DFT results

At the DFT (r2SCAN) level, Sr2RuFeO6 in P4/mmm (remark: doubtful) shows a spin polarisation near the Fermi level of -18.66 %.
According to MACE-MPA-0 (machine-learned potential), Ba3CaAs2O in No. 123 has an elastic constant C44 of 4.26 GPa and a Poisson's ratio (Hill average) of 0.326.
According to DFT-PBE, cubic HgF2 has a bulk modulus of 86 GPa. Measurements on HgF2 (Fm-3m) find a bulk modulus of 94.4 GPa (powder, high-pressure X-ray diffraction).
At the PET-OMat-S (machine-learned potential) level, C15 ScAl2 in Fd-3m shows a bulk modulus of 88 GPa.
At the DFT-PBEsol level, BAlN2 in No. 156 shows a volume of 8.2 Å³ per atom.
According to DFT-PBE, ZnSiO3 in No. 72 (-1.5% biaxial strain parallel to (001)) has a longest distance from O to its first shell of neighbours of 1.641 Å and a strain normal to the (001) plane of 1.210 %.
At the hybrid DFT (HSE06) level, Hf2ZrGeO8 in Pm shows a calculated smallest direct gap of 4.759 eV.
At the DFT (LDA) level, Br2Cl3F3 in No. 8 (+0.75% biaxial strain parallel to (001)) (remark: doubtful: it relaxed to a cell whose proportions differ from the given one's by over 8%) shows a calculated smallest direct gap of 1.489 eV.
According to DFT (r2SCAN), KGe3P3 in No. 26 (-1.2% biaxial strain parallel to (001)) has a calculated band gap of 1.20 eV.
At the DFT-PBEsol level, trirutile CoSb2O6 shows an energy of formation of -1.37 eV per atom.
At the SevenNet-0 (machine-learned potential) level, Sr2HfTiO6 in No. 124 shows an energy of formation of -3.29 eV per atom.
According to DFT-PBE, VPt2Si2Ge in No. 69 has an energy of formation of -0.20 eV per atom.
At the DFT-PBE level, TiNbRu4PtAl3 in Amm2 shows a volume of 14.6 Å³ per atom.
According to PET-OMAD-S (machine-learned potential), ordered Sc0.6In0.4N in No. 166 (-2.4% biaxial strain parallel to (0001)) has a volume of 11.3 Å³ per atom.
According to DFT-PBE, wurtzite MgO in P63mc (+1.5% shear strain between [11-20] and [1-100]) has a calculated smallest direct gap of 3.107 eV. In experiments on unstrained MgO (magnesia, Fm-3m), the band gap is 7.8 eV.
At the PBE+D3(BJ) level, TiReS2Se2 in No. 187 shows a volume of 18.5 Å³ per atom.